RhPd4Pt4 (Cm)
functional: PET-OMat-S (machine-learned potential)
bulk elastic modulus: 202 GPa

ScNbAs (Fmmm)
functional: SevenNet-l3i5 (machine-learned potential)
average volume per atom: 19 Å^3/atom

Sr2Au3Ag (Cm), neutral Au vacancy (site 3 of 3), 24-atom cell
functional: optPBE-vdW
density of states within about 0.4 eV of the Fermi energy: 0.330 states/eV per atom

AgNCO (R-3), neutral C-on-N antisite defect (CN), 24-atom host supercell
functional: PBEsol
net spin magnetic moment per cell: 1 Bohr magnetons
highest spin magnetic moment among all atomic sites: 0.148 Bohr magnetons

VHfNbC3 (P3m1), (11-20) surface, 4.7 Å film
functional: PBEsol
surface energy per unit area: 3.6 J m⁻²

La2Pd3Zn6 (P-62m)
functional: PBEsol
ΔHf: -0.5 eV/atom

MoCo2Pt, (100)-oriented film, ca. 7 Å thick, outermost cobalt exchanged for iridium
functional: r2SCAN
magnetic moment: 0.4 Bohr magnetons per atom

TiMnGaC (P63mc), neutral native Mn interstitial (Mn_i), 32-atom host supercell
functional: r2SCAN
remark: doubtful
net spin magnetic moment per cell: 18.68 Bohr magnetons

Ca2LaN2 (R-3m), (11-20) facet, d_slab = 3.7 Å
functional: r2SCAN
density of states within about 0.2 eV of the Fermi energy: 0.242 states/eV per atom

ZrAgZn2 (P4/mmm), Na substituting for Zr (NaZr), 1 of 8 replaced
functional: r²SCAN+SOC
remark: doubtful: it includes the strain energy of another functional's geometry
substitution energy E_sub: 1.5 eV

MgZnIn4O8 (R3m)
functional: LDA
remark: doubtful: it includes the strain energy of another functional's geometry
ΔHf: -2.0 eV/atom

AuPd2InSn2 (P-3m1)
functional: r2SCAN
a-axis lattice constant: 4.548 Å
cell parameter along the c axis: 6.764 Å
calculated density: 10.45 g/cc
mean nearest-neighbor separation: 2.797 Å
shortest interatomic distance: 2.731 Å

LiF2H (R-3m), neutral Li vacancy (VLi), 32-atom host supercell
functional: LDA
net spin magnetic moment per cell: 1 Bohr magnetons
highest spin magnetic moment among all atomic sites: 0.103 Bohr magnetons

Fe3Ni8 (C2/m)
functional: PBEsol
magnetic moment: 1.2 Bohr magnetons per atom

ordered Hf0.8Zr0.2Se1.6Te0.4 (Cm), free-standing 2D crystal, N = 2 layers
functional: HSE03
calculated lowest direct bandgap: 0.314 eV

ordered Si0.5Ge0.5S2 (I41/a)
functional: MS2
electron band mass: 0.41 m_e

Co4B6O13 (I-43m), Fe substituting for Co (FeCo), 1 of 8 replaced
functional: r2SCAN
remark: not the ground state; doubtful: the run may have ended in a false, metastable or unconverged electronic or spin state
substitution energy E_sub: 0.1 eV

CaY4Rh5 (P4/mmm), (110) facet, d_slab = 4.8 Å
functional: HSE06
work function φ: 3.2 eV

Mo2Zn (P-3m1)
functional: r2SCAN
density of states within about 0.2 eV of the Fermi energy: 0.344 states/eV per atom
⟨vF⟩: 5.994 10⁵ m/s

Pt4CuSn (C2/m), (100) facet, d_slab = 8.8 Å
functional: HSE12s
calculated bandgap: 0.0 eV

PbSnSe2, neutral Pb-on-Sn antisite defect (PbSn) in a sheet, 36 atoms per supercell, pure elements as reference
functional: rVV10
formation energy E_f: 0.0 eV

MnCo3 (I4/mmm), (100) surface, 8.6 Å film
functional: r2SCAN
magnetic moment: 2.2 Bohr magnetons per atom

MgPt2Ga (P4/mmm), neutral Pt vacancy (VPt), 32-atom host supercell
functional: r2SCAN
density of states within about 0.4 eV of the Fermi energy: 0.266 states/eV per atom

2H-CuAlO2 (P63/mmc), (10-10) surface, 4.9 Å film
functional: r2SCAN
surface energy per unit area: 1.1 J m⁻²

TiTaAl4 (Cmcm), Sc substituting for Ti (ScTi), 1 of 6 replaced
functional: LAK
remark: doubtful: it includes the strain energy of another functional's geometry
substitution energy E_sub: 0.0 eV

Sr3Cd2P4 (C2/m), (010) facet, d_slab = 6.4 Å
functional: HSEsol
remark: doubtful: the gap is so narrow that the bands may be crossed or inverted
calculated lowest direct bandgap: 0.098 eV

monoclinic ZrO2 (P21/c), Mo substituting for Zr (MoZr), 1 of 8 replaced
functional: DD-RSH-CAM
remark: doubtful
calculated largest Eg near the Fermi energy: 4.471 eV
lab value: undoped ZrO2 (P21/c): band gap = 5.5 eV

Cs2PtHgBr6 (I4/mmm), (100) facet, d_slab = 7.8 Å
functional: HSE06
calculated bandgap: 2.8 eV

Fe7Ga3 (C2/m), (100) surface, 12.7 Å film
functional: PBEsol
density of states within about 0.2 eV of the Fermi energy: 0.709 states/eV per atom
spin polarisation of the electronic states near the Fermi level: -36.50 %
highest spin magnetic moment among all atomic sites: 2.646 Bohr magnetons

Ca3Ag2Al7 (R-3m), neutral Ca vacancy (20-fold site), 48-atom cell, from the pure elements
functional: r²SCAN+D3(BJ)-ATM+SOC
formation energy E_f: 3.2 eV

PtSiS (Pca21), (100) facet, d_slab = 8.6 Å
functional: HSE06
E_vac − E_VBM: 5.2 eV

Hf2TiMoN2 (Amm2), B substituting for N (BN) (next to 4 Hf, 1 Mo and 1 Ti), 1 of 8 replaced
functional: r2SCAN
density of states within about 0.4 eV of the Fermi energy: 0.501 states/eV per atom